According to PBEsol, AgAlSeS in I212121 has a cell volume per atom of 22 Å^3/atom.

At the r²SCAN+rVV10 level, tetragonal Ti₅MoCo₄ in P4/mmm, no. 123 ((110) in-plane biaxial strain of -1.5%) shows a cell volume per atom of 13 Å^3/atom.

At the PBE0-1/3 level, rhombohedral Co₄P₄SeS₃ in R3, no. 146 shows a cell volume per atom of 13 Å^3/atom.

Experiment gives Ga2Se3 (Cc) a volume of 24.56 Å³/atom (diffraction). According to PBEsol+D3, monoclinic Ga₂Se₃ has a cell volume per atom of 24 Å^3/atom.

At the SevenNet-l3i5 (machine-learned potential) level, hexagonal YCuSn in P6₃mc, no. 186 shows a cell volume per atom of 22 Å^3/atom.

At the MS-PBEl level, orthorhombic Mg₃RhGa₂ in Immm, no. 71 shows a cell volume per atom of 18 Å^3/atom.

Experimentally, CsICl2 (R-3m) has a volume of 35.27 Å³/atom (diffraction). According to MS0, rhombohedral CsICl₂ in R-3m, no. 166 has a cell volume per atom of 37 Å^3/atom.

At the LDA level, tetragonal HfAlC₂ in P4/mmm, no. 123 shows a cell volume per atom of 11 Å^3/atom.

At the LDA level, InAl2PAs2 in I-4m2 shows a cell volume per atom of 23 Å^3/atom.

According to HSE06, orthorhombic NbVAl in Imma, no. 74 has a cell volume per atom of 15 Å^3/atom.

At the LDA level, MgZnO2 in Cmmm (at 4.5 GPa) shows a cell volume per atom of 12 Å^3/atom.

At the r2SCAN level, tetragonal Hf₂VPd₂ in I4/mmm, no. 139 shows a cell volume per atom of 18 Å^3/atom.

At the PBEsol level, rhombohedral Rb₃MoO₃F₃ in R3, no. 146 shows a cell volume per atom of 19 Å^3/atom.

In experiments on TiO2 (P42/mnm), the volume is 10.40 Å³/atom (diffraction). At the PET-MAD-S 1.6+D3(BJ) (machine-learned potential) level, rutile TiO2 in P42/mnm shows a cell volume per atom of 10 Å^3/atom.

At the HSE06 level, Ca6SnO8 in Fm-3m (at 4.5 GPa) shows a cell volume per atom of 14 Å^3/atom.

At the r2SCAN level, L12 PtPd₃ shows a cell volume per atom of 15 Å^3/atom.

At the PET-OMAD-S (machine-learned potential) level, Ga6AlP3As4 in R3m shows a cell volume per atom of 22 Å^3/atom.

According to PBEsol, tetragonal MgZnSe₂ in P-4m2, no. 115 ((001) in-plane biaxial strain of +1.5%) has a cell volume per atom of 24 Å^3/atom.

At the B3LYP level, orthorhombic ZnB₂O₄ in Cccm, no. 66 shows a cell volume per atom of 9 Å^3/atom.

At the LDA level, tetragonal Ga₃Al₂N₅ in I-4m2, no. 119 shows a cell volume per atom of 11 Å^3/atom.

According to PET-MAD-S 1.6 (machine-learned potential), monoclinic NaLi₃Sr₂Te₄ in Cm, no. 8 has a cell volume per atom of 30 Å^3/atom.

According to GFN1-xTB (tight binding), tetragonal GeSi₇ in P-4m2, no. 115 ([001] axis strained uniaxially by -4.5%) has a cell volume per atom of 22 Å^3/atom.

At the PET-OMAD-S (machine-learned potential) level, orthorhombic CaAg₃Au₂ in Imm2, no. 44 shows a cell volume per atom of 19 Å^3/atom.

According to MACE-MPA-0 (machine-learned potential), Sc4Nb3Se in Cmmm has a cell volume per atom of 21 Å^3/atom.